Relaxed structures from a DFT study of interstitial Ti in CdTe (F-43m)

They can include metastable forms and reference structures, such as a clean host or a free molecule. Learned potentials proposed many of the starting structures, and made any amorphous part.

A periodic cell (27 Cd, 27 Te and 1 Ti atoms, charge -2), relaxed in DD-RSH-CAM:
55
Lattice="9.7754 0 -9.7754 0 9.7754 -9.7754 9.7754 9.7754 0" pbc="T T T"
Te 15.03 14.264 -18.278
Te 17.893 18.008 -17.856
Te 11.346 11.553 -17.788
Cd 9.836 6.648 -16.286
Cd 13.047 9.915 -16.209
Cd 13.927 15.052 -15.92
Te 18.283 14.314 -14.992
Te 11.054 15.486 -14.809
Te 14.48 18.124 -14.813
Te 14.789 11.481 -14.728
Te 11.451 8.201 -14.624
Te 8.234 11.492 -14.619
Cd 16.013 15.341 -13.883
Ti 13.44 15.986 -13.476
Cd 13.146 13.322 -13.135
Cd 16.25 9.881 -13.001
Cd 6.457 12.981 -13.005
Cd 12.98 19.514 -12.979
Cd 9.735 9.742 -12.882
Te 8.033 7.851 -11.756
Te 11.535 11.455 -11.536
Te 11.387 4.908 -11.368
Te 14.639 8.196 -11.407
Te 4.88 11.284 -11.385
Te 17.806 11.555 -11.325
Te 8.044 14.561 -11.269
Te 11.274 17.968 -11.292
Te 14.761 15.472 -11.072
Cd 6.559 9.451 -10.01
Cd 6.321 3.565 -9.821
Cd 16.296 6.656 -9.772
Cd 9.739 6.804 -9.785
Cd 9.831 12.892 -9.827
Cd 9.703 0.199 -9.685
Cd 12.872 9.747 -9.717
Cd 3.021 6.643 -9.422
Te 8.385 10.934 -8.379
Te 8.125 5.015 -8.161
Te 14.63 11.475 -8.224
Te 11.697 7.841 -8.078
Te 4.85 8.278 -8.052
Te 11.294 14.554 -8.054
Cd 6.849 12.62 -6.793
Cd 10.024 9.448 -6.552
Cd 6.509 0.211 -6.478
Cd 6.499 6.596 -6.498
Cd 9.801 3.577 -6.356
Cd 13.018 12.967 -6.45
Te 4.886 4.867 -4.883
Te 8.058 8.266 -4.851
Te 11.37 11.3 -4.873
Cd 0.087 3.185 -3.174
Cd 3.269 6.492 -3.237
Cd 9.421 6.609 -3.034
Cd 3.19 3.171 -0.08

A periodic cell (27 Cd, 27 Te and 1 Ti atoms, charge -2), relaxed in DD-RSH-CAM with forces of up to 0.11 eV/Å left:
55
Lattice="9.7754 0 -9.7754 0 9.7754 -9.7754 9.7754 9.7754 0" pbc="T T T"
Cd 16.324 16.382 -19.467
Te 14.846 14.439 -18.065
Te 11.401 11.47 -17.831
Te 17.969 17.965 -17.846
Cd 6.528 9.774 -16.16
Cd 13.086 9.87 -16.223
Cd 14.158 14.784 -15.398
Te 11.033 15.434 -15.1
Te 17.97 14.581 -14.851
Te 14.205 18.137 -14.908
Te 11.461 8.167 -14.652
Te 14.792 11.432 -14.665
Te 8.192 11.444 -14.625
Cd 16.004 16.182 -13.553
Ti 13.036 16.084 -13.217
Cd 13.088 13.244 -13.098
Cd 9.727 3.32 -13.04
Cd 9.764 9.743 -12.981
Cd 16.289 9.792 -12.977
Te 8.006 7.967 -11.713
Te 11.51 11.412 -11.529
Te 11.371 4.92 -11.429
Te 14.671 8.148 -11.369
Te 4.906 11.426 -11.372
Te 17.918 11.44 -11.374
Te 11.44 17.928 -11.44
Te 8.118 14.646 -11.315
Te 14.801 15 -11.127
Cd 6.554 9.612 -9.957
Cd 9.858 12.953 -9.865
Cd 12.948 3.261 -9.811
Cd 9.694 6.67 -9.832
Cd 9.785 0.08 -9.711
Cd 12.889 9.72 -9.747
Cd 16.205 12.987 -9.726
Cd 3.195 6.624 -9.56
Te 8.347 11.107 -8.344
Te 8.125 4.888 -8.209
Te 11.583 7.877 -8.167
Te 4.917 8.249 -8.085
Te 14.635 11.308 -8.134
Te 11.398 14.591 -8.146
Cd 6.782 12.744 -6.744
Cd 9.977 9.511 -6.616
Cd 0.097 6.529 -6.522
Cd 6.551 6.515 -6.546
Cd 13.048 12.973 -6.51
Cd 9.799 3.411 -6.412
Te 11.257 11.437 -4.954
Te 4.896 4.872 -4.913
Te 8.072 8.236 -4.908
Cd 3.229 0.253 -3.29
Cd 3.304 6.515 -3.251
Cd 6.526 3.284 -3.248
Cd 9.547 6.585 -3.18

A periodic cell (27 Cd, 27 Te and 1 Ti atoms, charge -1, net moment 1 μB), relaxed in DD-RSH-CAM:
55
Lattice="9.7754 0 -9.7754 0 9.7754 -9.7754 9.7754 9.7754 0" pbc="T T T"
Te 14.83 14.59 -17.975
Te 11.404 11.505 -17.91
Te 17.941 17.972 -17.927
Cd 9.801 6.598 -16.258
Cd 12.962 9.82 -16.291
Cd 9.782 13.122 -16.2
Cd 13.201 15.966 -16.073
Te 14.927 11.264 -14.917
Te 17.976 14.599 -14.817
Te 11.394 8.198 -14.618
Te 8.187 11.366 -14.608
Te 14.589 18.18 -14.634
Cd 14.401 13.897 -14.361
Te 11.125 14.402 -14.104
Cd 16.076 15.999 -13.188
Cd 9.791 3.337 -13.072
Ti 13.172 16.067 -13.146
Cd 13.058 6.553 -13.044
Cd 6.544 13.024 -13.027
Cd 16.299 9.822 -12.949
Cd 9.728 9.734 -12.825
Te 11.594 11.362 -11.598
Te 8.017 7.879 -11.526
Te 11.415 4.915 -11.406
Te 14.625 8.199 -11.381
Te 17.921 11.505 -11.396
Te 11.405 17.884 -11.408
Te 4.918 11.403 -11.348
Te 8.065 14.603 -11.264
Te 14.057 14.327 -11.118
Cd 9.992 12.935 -9.989
Cd 6.539 9.62 -9.874
Cd 13.081 3.328 -9.786
Cd 16.271 6.605 -9.784
Cd 16.202 13.126 -9.785
Cd 9.76 0.113 -9.748
Cd 9.755 6.553 -9.748
Cd 12.824 9.736 -9.723
Cd 3.175 6.517 -9.524
Te 8.394 11.155 -8.398
Te 14.615 11.361 -8.189
Te 8.12 4.872 -8.121
Te 4.875 8.172 -8.097
Te 11.267 14.605 -8.07
Te 11.531 7.873 -8.011
Cd 6.856 12.842 -6.839
Cd 6.56 0.122 -6.554
Cd 13.03 13.019 -6.553
Cd 6.485 6.499 -6.488
Cd 9.873 9.613 -6.541
Te 4.865 4.845 -4.871
Te 8.084 8.177 -4.88
Te 11.333 11.415 -4.93
Cd 3.189 0.193 -3.209
Cd 9.504 6.531 -3.166

A periodic cell (27 Cd and 27 Te atoms), relaxed in DD-RSH-CAM with forces of up to 0.12 eV/Å left:
54
Lattice="9.7754 0 -9.7754 0 9.7754 -9.7754 9.7754 9.7754 0" pbc="T T T"
Te 11.425 11.404 -17.922
Te 14.7 14.646 -17.938
Te 17.943 17.924 -17.929
Cd 9.797 13.046 -16.284
Cd 13.069 16.29 -16.323
Te 11.428 8.125 -14.681
Te 8.159 11.394 -14.674
Te 14.702 11.399 -14.689
Te 17.949 14.633 -14.702
Te 11.438 14.664 -14.679
Te 14.676 17.911 -14.683
Cd 13.082 13.029 -13.08
Cd 16.311 16.267 -13.08
Cd 9.783 9.753 -13.05
Cd 6.529 13.032 -13.043
Cd 9.8 16.297 -13.049
Te 11.435 11.37 -11.451
Te 11.428 4.861 -11.423
Te 8.156 8.102 -11.438
Te 14.698 8.131 -11.424
Te 4.896 11.385 -11.426
Te 17.943 11.404 -11.413
Te 14.679 14.649 -11.429
Te 8.167 14.656 -11.427
Te 11.416 17.922 -11.414
Cd 6.53 3.269 -9.792
Cd 9.784 6.497 -9.795
Cd 6.526 9.742 -9.815
Cd 0.025 9.788 -9.777
Cd 13.063 9.775 -9.805
Cd 3.285 13.03 -9.78
Cd 9.816 13.016 -9.834
Cd 6.555 16.296 -9.783
Cd 13.047 16.286 -9.798
Te 4.892 8.118 -8.167
Te 11.433 8.117 -8.183
Te 8.183 11.364 -8.208
Te 14.678 11.394 -8.167
Te 11.42 14.641 -8.18
Te 8.155 4.873 -8.149
Cd 9.803 9.747 -6.555
Cd 6.574 13.002 -6.574
Cd 6.525 0.009 -6.525
Cd 6.525 6.512 -6.521
Cd 3.28 9.773 -6.528
Cd 13.047 13.026 -6.538
Cd 9.806 16.289 -6.547
Te 4.896 4.865 -4.904
Te 8.17 8.13 -4.905
Te 11.416 11.378 -4.92
Cd 3.281 6.513 -3.265
Cd 6.551 9.78 -3.267
Cd 13.041 9.775 -3.281
Cd 9.8 13.023 -3.279
